Relaxed structures from a DFT study of interstitial Au in MoTe2 (P63/mmc)

They can include metastable forms and reference structures, such as a clean host or a free molecule. Learned potentials proposed many of the starting structures, and made any amorphous part.

A periodic cell (AuMo18Te36, charge +1), relaxed in r2SCAN+rVV10:
55
Lattice="10.6266 0 0 5.3133 9.2029 0 0 0 14.1809" pbc="T T T"
Au 3.518 2.027 0.449
Te 1.572 0.91 1.849
Te 5.502 0.931 1.84
Te 8.852 1.034 1.835
Te 7.106 4.104 1.829
Te 10.618 4.1 1.824
Te 3.555 4.299 1.836
Te 5.319 7.151 1.833
Te 8.858 7.151 1.824
Te 12.398 7.158 1.826
Mo 3.533 2.038 3.488
Mo 7.115 2.075 3.65
Mo 5.353 5.122 3.647
Mo 8.863 5.119 3.627
Mo 12.363 5.13 3.637
Mo 10.627 8.139 3.638
Mo 14.163 8.175 3.629
Mo 10.582 2.072 3.651
Mo 7.083 8.128 3.65
Te 1.808 1.044 5.362
Te 5.273 1.044 5.357
Te 8.85 1.016 5.443
Te 3.541 4.045 5.356
Te 7.108 4.105 5.444
Te 10.622 4.103 5.443
Te 5.304 7.154 5.443
Te 8.863 7.152 5.443
Te 12.403 7.158 5.441
Te 10.607 2.047 8.747
Te 7.101 2.052 8.748
Te 5.329 5.122 8.747
Te 12.382 5.126 8.745
Te 7.076 8.161 8.746
Te 10.631 8.16 8.746
Te 3.544 2.046 8.819
Te 8.858 5.115 8.831
Te 14.166 8.177 8.827
Mo 1.683 0.97 10.54
Mo 5.41 0.966 10.545
Mo 3.542 4.205 10.545
Mo 8.856 1.071 10.578
Mo 7.048 4.069 10.575
Mo 10.677 4.065 10.575
Mo 5.356 7.133 10.578
Mo 12.356 7.134 10.576
Mo 8.858 7.218 10.576
Te 3.541 2.044 12.108
Te 8.858 5.113 12.336
Te 14.165 8.175 12.34
Te 7.086 2.041 12.389
Te 10.626 2.035 12.387
Te 5.313 5.114 12.39
Te 12.395 5.119 12.395
Te 7.075 8.181 12.389
Te 10.633 8.175 12.395

A periodic cell (AuMo18Te36, charge -1), relaxed in r2SCAN+rVV10:
55
Lattice="10.6266 0 0 5.3133 9.2029 0 0 0 14.1809" pbc="T T T"
Te 5.32 1.048 1.846
Te 3.567 4.09 1.848
Te 10.627 4.09 1.823
Te 8.845 7.166 1.825
Te 12.4 7.167 1.839
Te 1.819 1.054 1.88
Te 8.813 1.05 1.884
Te 7.071 4.086 1.865
Te 5.308 7.117 1.88
Mo 10.625 2.052 3.637
Mo 8.859 5.116 3.627
Mo 12.401 5.096 3.624
Mo 7.086 8.183 3.639
Mo 10.609 8.194 3.625
Mo 14.164 8.184 3.646
Mo 3.581 2.068 3.683
Mo 7.052 2.061 3.692
Mo 5.31 5.079 3.693
Te 1.778 1.033 5.428
Te 8.862 1.03 5.438
Te 10.629 4.098 5.418
Te 5.32 7.163 5.436
Te 8.861 7.158 5.42
Te 12.384 7.154 5.409
Te 5.314 1.011 5.461
Te 3.536 4.1 5.463
Te 7.102 4.104 5.459
Te 10.621 2.04 8.738
Te 8.838 5.1 8.717
Te 12.402 5.103 8.71
Te 7.078 8.173 8.737
Te 10.624 8.191 8.712
Te 14.161 8.17 8.746
Te 3.557 2.05 8.765
Te 7.079 2.045 8.751
Te 5.311 5.104 8.755
Mo 1.775 1.018 10.529
Mo 5.332 1.008 10.549
Mo 8.852 1.021 10.534
Mo 3.538 4.108 10.549
Mo 7.08 4.086 10.547
Mo 10.63 4.123 10.482
Mo 8.886 7.143 10.484
Mo 12.357 7.134 10.491
Mo 5.315 7.15 10.537
Te 3.54 2.038 12.334
Te 10.631 2.084 12.295
Te 8.869 5.117 12.31
Te 12.373 5.113 12.328
Te 14.119 8.149 12.293
Te 7.126 8.153 12.293
Te 10.619 8.155 12.329
Te 7.095 2.037 12.351
Te 5.312 5.113 12.351
Au 15.935 9.202 14.178

A periodic cell (AuMo18Te36, net moment 1 μB), relaxed in r2SCAN+rVV10:
55
Lattice="10.6266 0 0 5.3133 9.2029 0 0 0 14.1809" pbc="T T T"
Te 5.318 1.044 1.838
Te 3.559 4.09 1.838
Te 10.628 4.089 1.823
Te 8.847 7.167 1.824
Te 12.406 7.168 1.83
Te 1.805 1.046 1.892
Te 8.825 1.047 1.891
Te 7.075 4.089 1.852
Te 5.313 7.128 1.89
Mo 10.624 2.056 3.647
Mo 8.856 5.116 3.624
Mo 12.402 5.105 3.621
Mo 7.091 8.178 3.649
Mo 10.618 8.191 3.62
Mo 14.161 8.181 3.65
Mo 3.573 2.065 3.667
Mo 7.053 2.058 3.675
Mo 5.307 5.081 3.674
Te 1.78 1.033 5.432
Te 8.855 1.031 5.438
Te 7.099 4.102 5.449
Te 10.629 4.105 5.42
Te 5.316 7.156 5.438
Te 8.868 7.157 5.421
Te 12.386 7.155 5.412
Te 5.313 1.014 5.451
Te 3.535 4.098 5.452
Te 10.623 2.047 8.737
Te 8.84 5.101 8.727
Te 12.404 5.105 8.723
Te 7.085 8.173 8.736
Te 10.626 8.188 8.724
Te 14.159 8.17 8.742
Te 3.556 2.048 8.761
Te 7.071 2.046 8.752
Te 5.311 5.098 8.754
Mo 1.779 1.022 10.524
Mo 8.848 1.026 10.525
Mo 10.632 4.122 10.501
Mo 5.316 7.147 10.527
Mo 8.885 7.145 10.501
Mo 12.365 7.138 10.507
Mo 5.323 1.011 10.554
Mo 3.538 4.099 10.553
Mo 7.083 4.086 10.55
Te 3.534 2.034 12.343
Te 10.626 2.074 12.285
Te 8.864 5.113 12.323
Te 12.38 5.112 12.336
Te 7.114 8.157 12.285
Te 10.621 8.159 12.337
Te 14.135 8.157 12.282
Te 7.092 2.035 12.351
Te 5.312 5.115 12.35
Au 15.936 9.202 14.178

A periodic cell (AuMo38Te76, charge +1), relaxed in r2SCAN+rVV10:
115
Lattice="-12.3977 -9.2029 0 -14.1688 6.1353 0 -7.0844 0 -14.1809" pbc="T T T"
Au -30.108 -1.026 -13.7
Te -17.925 -8.302 -12.358
Te -26.551 -5.158 -12.36
Te -19.506 -5.099 -12.38
Te -15.939 -4.869 -12.357
Te -28.124 -2.167 -12.356
Te -24.75 -2.044 -12.361
Te -21.251 -2.04 -12.353
Te -17.738 -2.01 -12.365
Te -14.14 -2.007 -12.364
Te -10.619 -2.04 -12.351
Te -26.541 1.036 -12.379
Te -23.023 1.014 -12.355
Te -19.491 1.023 -12.357
Te -15.942 1.011 -12.356
Te -12.398 1.023 -12.366
Te -8.905 1.031 -12.364
Te -21.275 4.052 -12.364
Te -17.712 4.064 -12.385
Te -23.034 -5.109 -12.348
Mo -15.94 -7.157 -10.72
Mo -19.544 -7.123 -10.559
Mo -28.343 -4.161 -10.56
Mo -24.81 -4.085 -10.557
Mo -21.248 -4.088 -10.559
Mo -17.769 -4.059 -10.559
Mo -14.109 -4.056 -10.56
Mo -26.506 -0.989 -10.557
Mo -19.486 -1.013 -10.553
Mo -15.94 -1.038 -10.563
Mo -12.391 -1.003 -10.555
Mo -8.845 -1.012 -10.562
Mo -24.793 2.041 -10.561
Mo -21.264 2.038 -10.553
Mo -17.716 2.047 -10.566
Mo -14.159 2.025 -10.555
Mo -10.648 2.04 -10.552
Mo -19.481 5.044 -10.562
Mo -23.013 -1.026 -10.548
Te -17.682 -8.164 -8.858
Te -15.938 -5.146 -8.854
Te -28.368 -2.031 -8.857
Te -23.031 -5.108 -8.769
Te -21.248 -2.047 -8.754
Te -17.714 -2.039 -8.755
Te -14.159 -2.034 -8.756
Te -10.618 -2.04 -8.77
Te -23.026 1.021 -8.753
Te -19.482 1.028 -8.761
Te -15.947 1.012 -8.772
Te -8.869 1.028 -8.751
Te -21.258 4.086 -8.755
Te -14.172 4.072 -8.754
Te -19.493 -5.108 -8.745
Te -12.384 -5.102 -8.748
Te -24.786 -2.045 -8.748
Te -12.401 1.022 -8.742
Te -17.713 4.072 -8.745
Te -12.447 -7.155 -5.377
Te -24.814 -4.135 -5.375
Te -21.239 -4.132 -5.376
Te -10.655 -4.055 -5.374
Te -19.439 -1.017 -5.375
Te -21.224 2.079 -5.375
Te -19.476 -7.172 -5.323
Te -15.955 -7.157 -5.323
Te -17.704 -4.095 -5.317
Te -14.177 -4.085 -5.316
Te -23.026 -1.023 -5.342
Te -15.925 -1.023 -5.32
Te -12.402 -1.012 -5.318
Te -8.853 -1.017 -5.314
Te -5.306 -1.011 -5.325
Te -17.702 2.046 -5.311
Te -14.176 2.031 -5.32
Te -10.629 2.037 -5.312
Te -15.947 5.111 -5.317
Mo -12.379 -5.125 -3.551
Mo -8.854 -5.011 -3.602
Mo -24.887 -2.097 -3.604
Mo -21.166 -2.097 -3.603
Mo -14.179 -8.165 -3.531
Mo -23.026 -5.089 -3.548
Mo -19.491 -5.125 -3.534
Mo -15.94 -5.122 -3.52
Mo -17.703 -2.033 -3.533
Mo -14.162 -2.039 -3.517
Mo -10.64 -2.046 -3.53
Mo -7.067 -2.046 -3.532
Mo -19.503 1.01 -3.549
Mo -15.935 1.013 -3.515
Mo -12.407 1.024 -3.515
Mo -8.847 1.028 -3.52
Mo -5.313 1.022 -3.515
Mo -17.719 4.096 -3.521
Mo -14.163 4.077 -3.532
Te -23.026 -1.023 -2.036
Te -15.941 -7.158 -1.716
Te -12.398 -7.165 -1.749
Te -24.802 -4.086 -1.747
Te -21.248 -4.086 -1.748
Te -17.715 -4.089 -1.737
Te -14.151 -4.102 -1.738
Te -10.62 -4.091 -1.747
Te -7.09 -4.089 -1.746
Te -19.484 -1.031 -1.749
Te -15.937 -1.029 -1.718
Te -12.394 -1.019 -1.717
Te -8.853 -1.027 -1.736
Te -5.312 -1.023 -1.717
Te -17.728 2.036 -1.738
Te -14.173 2.047 -1.716
Te -7.082 2.046 -1.719
Te -10.626 2.064 -1.736
Te -15.937 5.115 -1.735

A periodic cell (AuMo38Te76, charge -1), relaxed in r2SCAN+rVV10:
115
Lattice="-12.3977 -9.2029 0 -14.1688 6.1353 0 -7.0844 0 -14.1809" pbc="T T T"
Te -26.575 -5.102 -12.399
Te -23.035 -5.114 -12.387
Te -19.483 -5.132 -12.4
Te -15.93 -5.115 -12.401
Te -21.253 -2.052 -12.403
Te -17.712 -2.053 -12.419
Te -28.337 -2.034 -12.391
Te -24.798 -2.039 -12.417
Te -14.157 -2.033 -12.418
Te -10.607 -2.031 -12.395
Te -26.56 1.029 -12.403
Te -23.013 1.022 -12.392
Te -19.493 1.022 -12.399
Te -15.949 1.036 -12.416
Te -12.396 1.041 -12.402
Te -17.73 4.105 -12.394
Te -17.668 -8.159 -12.321
Te -8.897 1.049 -12.322
Te -21.252 4.048 -12.315
Mo -19.482 -7.143 -10.565
Mo -28.347 -4.084 -10.598
Mo -24.799 -4.07 -10.603
Mo -21.251 -4.096 -10.601
Mo -17.706 -4.094 -10.61
Mo -14.169 -4.073 -10.612
Mo -26.556 -1.023 -10.603
Mo -23.034 -1.027 -10.608
Mo -19.472 -1.023 -10.613
Mo -15.94 -1.017 -10.626
Mo -12.394 -1.004 -10.609
Mo -8.866 -1.022 -10.561
Mo -17.719 2.047 -10.605
Mo -14.175 2.042 -10.61
Mo -24.791 2.052 -10.602
Mo -19.473 5.107 -10.558
Mo -15.885 -7.119 -10.544
Mo -21.249 1.988 -10.541
Mo -10.68 2.076 -10.541
Te -17.691 -8.163 -8.779
Te -23.038 -5.076 -8.783
Te -19.477 -5.092 -8.793
Te -15.927 -5.071 -8.788
Te -12.4 -5.103 -8.818
Te -28.306 -2.047 -8.782
Te -24.793 -2.038 -8.801
Te -21.25 -2.041 -8.82
Te -17.701 -2.044 -8.824
Te -14.171 -2.028 -8.823
Te -10.646 -2.046 -8.793
Te -23.047 1 -8.788
Te -19.459 0.996 -8.786
Te -15.946 1.02 -8.821
Te -12.433 1.022 -8.783
Te -8.871 1.04 -8.774
Te -21.258 4.072 -8.771
Te -17.698 4.079 -8.786
Te -14.172 4.09 -8.816
Te -19.481 -7.159 -5.367
Te -15.957 -7.146 -5.398
Te -12.397 -7.14 -5.412
Te -24.783 -4.108 -5.41
Te -21.221 -4.091 -5.4
Te -17.708 -4.089 -5.361
Te -14.194 -4.066 -5.397
Te -10.608 -4.069 -5.395
Te -23.008 -1.023 -5.389
Te -19.483 -1.042 -5.362
Te -15.952 -1.025 -5.36
Te -12.403 -1.028 -5.362
Te -8.86 -1.031 -5.381
Te -5.349 -1.021 -5.403
Te -21.254 2.034 -5.365
Te -17.727 2.002 -5.398
Te -14.176 2.023 -5.391
Te -10.616 2.007 -5.4
Te -15.963 5.095 -5.407
Mo -14.182 -8.176 -3.627
Mo -22.975 -5.145 -3.642
Mo -19.479 -5.11 -3.572
Mo -15.934 -5.115 -3.577
Mo -12.405 -5.057 -3.641
Mo -8.863 -5.121 -3.581
Mo -21.26 -2.064 -3.575
Mo -17.714 -2.052 -3.557
Mo -24.789 -2.046 -3.622
Mo -14.182 -2.045 -3.57
Mo -10.619 -2.042 -3.574
Mo -7.097 -2.046 -3.58
Mo -19.484 1.003 -3.573
Mo -15.947 1.025 -3.575
Mo -12.402 1.027 -3.582
Mo -8.855 1.001 -3.58
Mo -5.306 1.015 -3.585
Mo -17.769 4.05 -3.642
Mo -14.173 4.074 -3.62
Te -12.403 -7.118 -1.867
Te -24.758 -4.117 -1.861
Te -15.986 5.089 -1.865
Te -15.923 -7.174 -1.789
Te -21.26 -4.109 -1.782
Te -17.704 -4.104 -1.766
Te -14.161 -4.09 -1.784
Te -10.641 -4.091 -1.791
Te -7.093 -4.098 -1.781
Te -23.046 -1.038 -1.788
Te -19.497 -1.036 -1.766
Te -15.942 -1.015 -1.765
Te -12.4 -1.017 -1.78
Te -8.855 -1.029 -1.766
Te -5.316 -1.034 -1.793
Te -17.724 2.046 -1.785
Te -10.618 2.046 -1.797
Te -7.078 2.034 -1.784
Te -14.171 2.063 -1.785
Au -0.003 -0.001 -0.002

A periodic cell (AuMo38Te76, net moment 1 μB), relaxed in r2SCAN+rVV10:
115
Lattice="-12.3977 -9.2029 0 -14.1688 6.1353 0 -7.0844 0 -14.1809" pbc="T T T"
Te -26.578 -5.101 -12.402
Te -23.035 -5.11 -12.396
Te -19.482 -5.133 -12.404
Te -15.927 -5.111 -12.407
Te -21.252 -2.054 -12.407
Te -17.709 -2.056 -12.422
Te -28.332 -2.033 -12.396
Te -24.795 -2.04 -12.42
Te -14.155 -2.029 -12.42
Te -10.605 -2.027 -12.4
Te -26.555 1.033 -12.406
Te -23.014 1.02 -12.399
Te -19.489 1.018 -12.405
Te -15.953 1.036 -12.418
Te -12.401 1.042 -12.404
Te -17.733 4.108 -12.399
Te -17.673 -8.157 -12.312
Te -8.892 1.048 -12.313
Te -21.251 4.053 -12.308
Mo -19.481 -7.136 -10.558
Mo -15.883 -7.119 -10.555
Mo -28.35 -4.081 -10.602
Mo -24.797 -4.071 -10.609
Mo -21.25 -4.099 -10.606
Mo -17.707 -4.097 -10.613
Mo -14.166 -4.07 -10.618
Mo -26.553 -1.022 -10.609
Mo -23.032 -1.027 -10.613
Mo -19.47 -1.028 -10.618
Mo -15.94 -1.017 -10.63
Mo -12.389 -1.006 -10.611
Mo -8.869 -1.024 -10.557
Mo -21.249 1.986 -10.556
Mo -14.18 2.045 -10.613
Mo -24.785 2.057 -10.607
Mo -17.723 2.052 -10.61
Mo -10.68 2.079 -10.554
Mo -19.468 5.108 -10.554
Te -17.686 -8.159 -8.779
Te -23.036 -5.077 -8.789
Te -19.476 -5.087 -8.79
Te -15.922 -5.072 -8.793
Te -12.396 -5.1 -8.823
Te -28.303 -2.043 -8.786
Te -24.792 -2.038 -8.806
Te -21.249 -2.042 -8.824
Te -17.7 -2.046 -8.826
Te -14.17 -2.027 -8.826
Te -10.647 -2.046 -8.791
Te -23.044 1.001 -8.793
Te -19.461 0.993 -8.792
Te -15.949 1.02 -8.824
Te -12.433 1.024 -8.788
Te -8.877 1.041 -8.776
Te -21.256 4.065 -8.776
Te -17.696 4.08 -8.786
Te -14.172 4.093 -8.819
Te -19.479 -7.161 -5.362
Te -15.956 -7.147 -5.395
Te -12.396 -7.133 -5.405
Te -24.775 -4.109 -5.405
Te -21.219 -4.092 -5.392
Te -17.703 -4.088 -5.357
Te -14.191 -4.061 -5.389
Te -10.609 -4.068 -5.388
Te -23.005 -1.021 -5.39
Te -19.482 -1.04 -5.355
Te -15.952 -1.022 -5.355
Te -12.403 -1.026 -5.356
Te -8.861 -1.03 -5.375
Te -5.349 -1.025 -5.396
Te -21.256 2.033 -5.358
Te -17.73 2.004 -5.388
Te -14.176 2.02 -5.39
Te -10.615 2.009 -5.392
Te -15.966 5.092 -5.402
Mo -14.184 -8.176 -3.627
Mo -22.972 -5.147 -3.627
Mo -19.472 -5.112 -3.567
Mo -15.93 -5.119 -3.571
Mo -12.403 -5.054 -3.625
Mo -8.868 -5.124 -3.575
Mo -21.263 -2.062 -3.57
Mo -17.713 -2.05 -3.551
Mo -24.783 -2.043 -3.624
Mo -14.182 -2.04 -3.562
Mo -10.62 -2.041 -3.568
Mo -7.099 -2.046 -3.572
Mo -19.487 1.003 -3.564
Mo -15.945 1.029 -3.568
Mo -12.402 1.031 -3.575
Mo -8.854 1.004 -3.572
Mo -5.302 1.013 -3.579
Mo -17.769 4.051 -3.626
Mo -14.17 4.069 -3.623
Te -12.401 -7.121 -1.873
Te -24.76 -4.116 -1.868
Te -15.979 5.089 -1.87
Te -15.92 -7.176 -1.782
Te -21.251 -4.109 -1.777
Te -17.699 -4.103 -1.763
Te -14.163 -4.086 -1.776
Te -10.637 -4.087 -1.782
Te -7.097 -4.1 -1.776
Te -23.047 -1.04 -1.782
Te -19.498 -1.038 -1.761
Te -15.943 -1.012 -1.759
Te -12.4 -1.014 -1.774
Te -8.857 -1.028 -1.761
Te -5.319 -1.035 -1.786
Te -17.725 2.043 -1.775
Te -10.617 2.042 -1.784
Te -7.074 2.033 -1.779
Te -14.17 2.065 -1.777
Au -0.001 0 0

A periodic cell (AuMo18Te36, charge +1), relaxed in r2SCAN+rVV10:
55
Lattice="10.6266 0 0 5.3133 9.2029 0 0 0 14.1809" pbc="T T T"
Te 5.317 1.042 1.826
Te 3.553 4.091 1.827
Te 7.079 4.093 1.828
Te 10.629 4.087 1.823
Te 8.849 7.169 1.823
Te 12.414 7.171 1.82
Te 1.787 1.036 1.9
Te 8.84 1.044 1.901
Te 5.319 7.137 1.904
Mo 3.565 2.06 3.645
Mo 8.849 5.112 3.618
Mo 12.404 5.114 3.614
Mo 10.628 8.191 3.612
Mo 7.052 2.062 3.651
Mo 10.625 2.06 3.657
Mo 5.308 5.078 3.651
Mo 7.096 8.175 3.658
Mo 14.157 8.176 3.655
Te 1.785 1.034 5.434
Te 5.311 1.02 5.434
Te 8.844 1.035 5.434
Te 3.534 4.095 5.435
Te 7.094 4.1 5.438
Te 10.631 4.113 5.418
Te 5.314 7.146 5.435
Te 8.877 7.156 5.418
Te 12.385 7.156 5.415
Te 10.626 2.056 8.739
Te 8.845 5.103 8.738
Te 12.405 5.108 8.738
Te 7.095 8.169 8.739
Te 10.628 8.184 8.739
Te 14.155 8.169 8.741
Te 3.555 2.048 8.758
Te 7.063 2.047 8.756
Te 5.308 5.09 8.756
Mo 1.783 1.027 10.52
Mo 8.845 1.03 10.517
Mo 10.632 4.123 10.524
Mo 5.316 7.142 10.518
Mo 8.887 7.143 10.524
Mo 12.373 7.142 10.529
Mo 5.312 1.012 10.562
Mo 3.535 4.09 10.559
Mo 7.089 4.09 10.556
Te 10.622 2.065 12.274
Te 8.86 5.11 12.345
Te 12.386 5.111 12.349
Te 7.101 8.161 12.275
Te 10.623 8.161 12.348
Te 14.153 8.166 12.273
Te 3.527 2.032 12.354
Te 7.091 2.033 12.352
Te 5.31 5.116 12.351
Au 15.932 9.198 14.178

A periodic cell (AuMo18Te36, net moment 1 μB), relaxed in r2SCAN+rVV10:
55
Lattice="10.6266 0 0 5.3133 9.2029 0 0 0 14.1809" pbc="T T T"
Au 3.523 2.016 0.454
Te 8.847 1.036 1.843
Te 7.12 4.123 1.791
Te 10.613 4.107 1.808
Te 3.558 4.297 1.848
Te 5.32 7.146 1.836
Te 8.856 7.146 1.801
Te 12.388 7.149 1.815
Te 1.562 0.907 1.86
Te 5.509 0.926 1.867
Mo 3.53 2.038 3.488
Mo 7.124 2.147 3.64
Mo 10.571 2.107 3.645
Mo 5.397 5.108 3.638
Mo 8.862 5.126 3.62
Mo 12.337 5.133 3.631
Mo 7.101 8.102 3.642
Mo 10.609 8.091 3.635
Mo 14.146 8.151 3.619
Te 1.792 1.038 5.344
Te 5.293 1.038 5.328
Te 3.547 4.053 5.336
Te 8.843 1.015 5.418
Te 10.617 4.111 5.447
Te 5.304 7.149 5.423
Te 12.399 7.151 5.439
Te 7.124 4.122 5.467
Te 8.861 7.145 5.453
Te 10.611 2.047 8.743
Te 7.098 2.052 8.745
Te 5.329 5.12 8.745
Te 12.378 5.124 8.744
Te 7.075 8.163 8.744
Te 10.629 8.16 8.743
Te 3.545 2.046 8.834
Te 14.165 8.177 8.846
Te 8.859 5.117 8.851
Mo 1.673 0.963 10.548
Mo 5.423 0.956 10.554
Mo 8.855 1.09 10.583
Mo 7.032 4.059 10.581
Mo 10.691 4.057 10.583
Mo 3.542 4.222 10.553
Mo 5.372 7.122 10.583
Mo 12.338 7.123 10.581
Mo 8.857 7.237 10.582
Te 3.544 2.046 12.108
Te 8.857 5.115 12.327
Te 14.164 8.176 12.328
Te 7.086 2.042 12.404
Te 10.627 2.036 12.401
Te 5.315 5.114 12.405
Te 12.395 5.119 12.408
Te 7.075 8.183 12.402
Te 10.632 8.174 12.407

A periodic cell (AuMo18Te36, charge +1), relaxed in r2SCAN+rVV10 with forces of up to 0.11 eV/Å left:
55
Lattice="10.6266 0 0 5.3133 9.2029 0 0 0 14.1809" pbc="T T T"
Au 14.174 8.165 0.442
Te 1.788 1.033 1.821
Te 5.303 1.034 1.818
Te 8.863 1.23 1.832
Te 3.545 4.084 1.816
Te 7.083 4.087 1.823
Te 10.632 4.086 1.823
Te 5.506 7.06 1.838
Te 12.205 7.053 1.837
Te 8.857 7.168 1.828
Mo 14.16 8.171 3.484
Mo 3.543 2.049 3.618
Mo 7.044 2.06 3.633
Mo 10.66 2.055 3.636
Mo 5.31 5.068 3.633
Mo 8.85 5.107 3.62
Mo 12.394 5.063 3.638
Mo 7.113 8.206 3.641
Mo 10.582 8.208 3.642
Te 1.79 1.036 5.433
Te 5.302 1.035 5.438
Te 8.856 0.979 5.351
Te 3.543 4.083 5.433
Te 7.09 4.09 5.435
Te 10.62 4.089 5.428
Te 5.278 7.178 5.353
Te 8.856 7.151 5.433
Te 12.435 7.18 5.353
Te 7.066 2.058 8.749
Te 5.317 5.089 8.749
Te 3.543 2.047 8.844
Te 10.643 2.057 8.755
Te 8.853 5.11 8.84
Te 12.389 5.093 8.755
Te 7.104 8.189 8.754
Te 10.608 8.184 8.756
Te 14.17 8.181 8.826
Mo 5.416 7.097 10.548
Mo 1.734 1.003 10.585
Mo 5.367 0.996 10.586
Mo 8.854 1.144 10.551
Mo 7.042 4.066 10.583
Mo 10.675 4.066 10.589
Mo 3.544 4.154 10.586
Mo 12.31 7.107 10.55
Mo 8.86 7.213 10.588
Te 14.17 8.18 12.105
Te 3.541 2.045 12.345
Te 8.849 5.109 12.346
Te 10.623 2.046 12.397
Te 7.081 2.052 12.404
Te 5.319 5.108 12.402
Te 12.389 5.114 12.399
Te 7.082 8.174 12.396
Te 10.625 8.172 12.398

A periodic cell (AuMo18Te36, charge +1), relaxed in HSE06:
55
Lattice="10.6266 0 0 5.3133 9.2029 0 0 0 14.1809" pbc="T T T"
Au 3.519 2.026 0.444
Te 1.575 0.912 1.87
Te 5.498 0.932 1.862
Te 8.853 1.033 1.862
Te 7.106 4.104 1.859
Te 10.617 4.099 1.855
Te 3.554 4.294 1.858
Te 8.857 7.149 1.854
Te 5.318 7.151 1.861
Te 12.398 7.158 1.854
Mo 3.533 2.037 3.481
Mo 7.113 2.072 3.65
Mo 5.35 5.122 3.647
Mo 8.862 5.118 3.631
Mo 12.364 5.13 3.638
Mo 7.081 8.13 3.65
Mo 10.627 8.14 3.638
Mo 14.162 8.175 3.633
Mo 10.583 2.069 3.651
Te 1.81 1.045 5.338
Te 5.271 1.046 5.333
Te 3.541 4.042 5.332
Te 8.851 1.018 5.423
Te 7.107 4.105 5.424
Te 10.622 4.103 5.422
Te 5.305 7.154 5.423
Te 8.863 7.152 5.421
Te 12.401 7.158 5.421
Te 3.544 2.045 8.842
Te 10.607 2.047 8.768
Te 7.102 2.052 8.769
Te 5.329 5.123 8.768
Te 12.381 5.126 8.765
Te 7.076 8.161 8.767
Te 10.631 8.159 8.766
Te 8.858 5.115 8.857
Te 14.165 8.176 8.853
Mo 1.684 0.972 10.541
Mo 5.411 0.966 10.545
Mo 3.542 4.205 10.545
Mo 8.858 1.077 10.577
Mo 7.043 4.067 10.575
Mo 10.683 4.062 10.575
Mo 5.362 7.132 10.576
Mo 12.351 7.131 10.574
Mo 8.858 7.224 10.575
Te 3.541 2.044 12.098
Te 8.858 5.113 12.304
Te 14.164 8.175 12.306
Te 7.085 2.039 12.363
Te 10.627 2.033 12.362
Te 5.311 5.115 12.364
Te 12.397 5.119 12.367
Te 7.075 8.183 12.363
Te 10.633 8.176 12.367

A periodic cell (AuMo18Te36, net moment 1 μB), relaxed in HSE06:
55
Lattice="10.6266 0 0 5.3133 9.2029 0 0 0 14.1809" pbc="T T T"
Te 1.797 1.041 1.915
Te 5.319 1.042 1.866
Te 8.833 1.04 1.914
Te 3.558 4.092 1.867
Te 7.075 4.089 1.877
Te 10.627 4.087 1.855
Te 5.313 7.139 1.914
Te 8.848 7.167 1.854
Te 12.405 7.168 1.861
Mo 8.857 5.116 3.627
Mo 12.398 5.105 3.625
Mo 10.617 8.189 3.624
Mo 3.571 2.063 3.664
Mo 7.056 2.058 3.672
Mo 10.623 2.057 3.65
Mo 5.308 5.084 3.671
Mo 7.093 8.176 3.652
Mo 14.157 8.179 3.655
Te 1.781 1.033 5.412
Te 5.314 1.015 5.428
Te 8.854 1.031 5.419
Te 3.535 4.099 5.429
Te 7.098 4.102 5.428
Te 10.629 4.104 5.403
Te 5.317 7.157 5.418
Te 8.868 7.157 5.404
Te 12.383 7.154 5.397
Te 8.841 5.1 8.746
Te 12.404 5.104 8.745
Te 10.625 8.188 8.746
Te 3.556 2.049 8.777
Te 7.071 2.046 8.77
Te 10.623 2.046 8.757
Te 5.311 5.098 8.771
Te 7.085 8.172 8.755
Te 14.158 8.17 8.763
Mo 1.782 1.024 10.519
Mo 8.847 1.027 10.522
Mo 3.541 4.099 10.549
Mo 7.083 4.087 10.547
Mo 10.632 4.119 10.503
Mo 5.317 7.146 10.524
Mo 8.883 7.145 10.503
Mo 12.368 7.139 10.51
Mo 5.323 1.014 10.55
Te 3.534 2.035 12.313
Te 7.092 2.036 12.32
Te 10.627 2.064 12.261
Te 5.312 5.116 12.32
Te 8.864 5.114 12.296
Te 12.381 5.111 12.308
Te 7.107 8.163 12.261
Te 10.62 8.161 12.309
Te 14.142 8.161 12.259
Au 10.624 -0.001 14.177

A periodic cell (AuMo18Te36, charge -1), relaxed in HSE06:
55
Lattice="10.6266 0 0 5.3133 9.2029 0 0 0 14.1809" pbc="T T T"
Te 1.811 1.049 1.904
Te 5.322 1.047 1.873
Te 8.822 1.043 1.907
Te 3.566 4.091 1.874
Te 7.068 4.085 1.893
Te 10.626 4.089 1.855
Te 5.307 7.131 1.904
Te 8.846 7.164 1.855
Te 12.4 7.165 1.868
Mo 10.624 2.053 3.641
Mo 8.858 5.115 3.632
Mo 12.399 5.095 3.629
Mo 7.088 8.18 3.643
Mo 10.608 8.194 3.629
Mo 3.579 2.067 3.682
Mo 7.056 2.059 3.692
Mo 5.309 5.083 3.692
Mo 14.16 8.182 3.652
Te 1.778 1.032 5.409
Te 5.315 1.011 5.442
Te 8.863 1.03 5.42
Te 3.536 4.101 5.443
Te 7.101 4.104 5.441
Te 10.628 4.098 5.402
Te 5.319 7.165 5.42
Te 8.862 7.157 5.404
Te 12.381 7.153 5.393
Te 8.838 5.099 8.734
Te 12.403 5.101 8.73
Te 10.624 8.191 8.732
Te 7.078 2.046 8.77
Te 10.621 2.038 8.755
Te 3.558 2.05 8.782
Te 5.311 5.104 8.772
Te 7.077 8.173 8.754
Te 14.161 8.171 8.766
Mo 1.779 1.02 10.523
Mo 5.332 1.009 10.545
Mo 8.851 1.023 10.531
Mo 3.54 4.108 10.546
Mo 7.081 4.087 10.543
Mo 10.631 4.119 10.482
Mo 5.316 7.15 10.533
Mo 8.883 7.145 10.482
Mo 12.359 7.135 10.492
Te 3.54 2.038 12.306
Te 7.093 2.038 12.319
Te 10.633 2.072 12.27
Te 5.313 5.114 12.32
Te 8.871 5.117 12.28
Te 12.373 5.112 12.3
Te 7.118 8.16 12.269
Te 10.618 8.156 12.302
Te 14.128 8.153 12.269
Au 10.623 -0.001 14.177
